Computed values

We ran r2SCAN+rVV10 on tetragonal Ba4Bi2O [I4/mmm] and found that its volume per atom is 36.9 A^3/atom.

We ran PBEsol+DMFT at 600 K with a fixed double counting, paramagnetic on cubic Ti6Pd7Al16 [Fm-3m] and found that its DMFT spectral gap in the paramagnetic state is 0.0 eV, its effective mass enhancement from dynamical mean-field theory is 1.15, its Sommerfeld parameter γ per f.u. in dynamical mean-field theory (DMFT) is 25.5 mJ/(mol K²), its instantaneous local moment from dynamical mean-field theory is 1.663 Bohr magnetons and its long-lived local magnetic moment (DMFT) is 0.12 Bohr magnetons.

We ran a test of r2SCAN+U's magnetic order (no splitting calculated) on Ba3CrO6 [Cmc21] (remark: not an altermagnet) and found that its average altermagnetic spin splitting (HSE06) is 0.000 eV.

When the (101) surface of La3CoSi2 [Pnma] is calculated with r²SCAN, the WF is 2.53 eV.

We ran HSE06 on monoclinic Li2Sr9Zn4O14 [C2/m] and found that its E_form is -2.29 eV/atom.

We ran r²SCAN on the (110) surface of Co2GaAl [Fm-3m] and found that its surface energy γ is 2.00 J m⁻².

When rhombohedral Sr7Zr(BO3)6 [R-3] is calculated with HSE06, the computed E_g (direct) is 5.89 eV.

When monoclinic Bi2O5 [C2/c] is calculated with the RPA on formation and cohesion (on r2SCAN's orbitals), the cohesive energy in the random-phase approximation is 3.19 eV/atom and the RPA-calculated E_form is -0.71 eV/atom.

When orthorhombic CsLaCdTe3 [Cmcm] is calculated with r²SCAN, the E_form is -1.39 eV/atom.

We ran HSE06 on zinc-blende HgSe and found that its computed band gap is 0.00 eV. As measured, HgSe (F-43m) has a band gap of 0.0 eV (zero-gap material).

We ran r²SCAN on rhombohedral SrAg4Sb2 [R-3m] and found that its volume per atom is 23.6 A^3/atom. In experiments on it, the volume is 23.19 Å³/atom (295 K, diffraction).

We ran r²SCAN on monoclinic Li2RhO3 [C2/m] and found that its volumetric mass density is 5.16 g/cm3, its formation energy ΔE_cp relative to the most competing phases is -10 meV per atom, its cohesion energy is 4.43 eV/atom and its D(E_F) is 0.35 per eV per atom.

When hexagonal Tb2Rh9B6 [P6/mmm] is calculated with r²SCAN, the volume per atom is 13.5 A^3/atom.

When CaF2 [Fm-3m] is calculated with r2SCAN+rVV10, the E_form is -4.29 eV/atom. In the lab, it shows a formation enthalpy of -4.2134 eV/atom (fluorite, 298.15 K).

When cubic LiMnIrH6 [F-43m] is calculated with r²SCAN, the computed band gap is 2.66 eV.

We ran r²SCAN on hexagonal Hf6NiBi2 [P-62m] and found that its B_0 is 121 GPa.

When ScCo3Al2 [P-3m1] is calculated with r²SCAN, the volumetric mass density is 6.07 g/cm3, the formation energy ΔE_cp relative to the most competing phases is 21 meV per atom, the cohesion energy is 4.67 eV/atom and the D(E_F) is 0.35 per eV per atom.

When AuInTe2 [I-42m] is calculated with r2SCAN+rVV10, the volumetric mass density is 7.06 g/cm3, the formation energy ΔE_cp relative to the most competing phases is 8 meV per atom and the cohesion energy is 3.14 eV/atom.

When the (01-12) face of rhombohedral Cu2TcI6 [R-3] is calculated with r²SCAN, the surface energy γ is 0.09 J m⁻².

When Sr2ScGaO5 [Ima2] is calculated with r²SCAN, the total magnetic moment per atom is 0.00 Bohr magnetons per atom.

When orthorhombic Hf3RuRh4 [Pbam] is calculated with r2SCAN+DMFT at 600 K with a fixed double counting, paramagnetic, the DMFT spectral gap in the paramagnetic state is 0.0 eV, the effective mass enhancement from dynamical mean-field theory is 1.11, the Sommerfeld parameter γ per f.u. in dynamical mean-field theory (DMFT) is 9.6 mJ/(mol K²), the instantaneous local moment from dynamical mean-field theory is 1.438 Bohr magnetons and the long-lived local magnetic moment (DMFT) is 0.06 Bohr magnetons.

We ran r²SCAN on the (111) face of cubic K2LiGaF6 [Fm-3m] and found that its surface energy γ is 0.47 J m⁻².

When the (001) face of monoclinic Ti6In2O [C2/m] is calculated with r²SCAN, the WF is 4.35 eV.

We ran r²SCAN on rhombohedral Fe7Ge [R-3m] and found that its G-modulus is 74 GPa and its modulus of elasticity in tension is 194 GPa.